Formula, Symmetry, System, Theory, Calculated direct band gap [eV], lab value
β-HGaO₂, "Pmn2₁, No. 31", -, TPSS, 3.567, "HGaO2 (α, orthorhombic, Pnma): optical gap 5.27 eV (direct allowed, sol-gel film on quartz annealed at 300 C, UV-VIS absorption)"
anti-CdCl2-type Cs₂O, -, (0001) in-plane biaxial strain of +1%, LDA, 1.374, "unstrained Cs2O (R-3m): smallest direct gap 2.2 eV (powder, 4.2 K, optical absorption)"
orthorhombic tridymite (SiO₂), "C222₁, No. 20", -, HSE06+D3(BJ), 7.431, "SiO2 (P42/mnm): optical gap 8.75 eV (single crystal, 290 K, optical absorption threshold)"
In₂AlAs₃, "P3m1, No. 156", -3% [11̄00] uniaxial strain, PBE+D3(BJ), 0.147, -
Mg₂Sn₃O₈, "P6₃mc, No. 186", -, r²SCAN+rVV10, 2.470, -
SiC, "Imm2, No. 44", (001) in-plane biaxial strain of -1.5%, HSE06@PBE, 1.550, "unstrained SiC (cubic, F-43m): smallest direct gap 6.0 eV (300 K)"
CsKF₂, "P4/mmm, No. 123", fixed CsRbF₂ cell, HSE06@PBE, 6.943, -
YAlO₃, "R3̄c, No. 167", -, HSE06@PBE, 7.079, -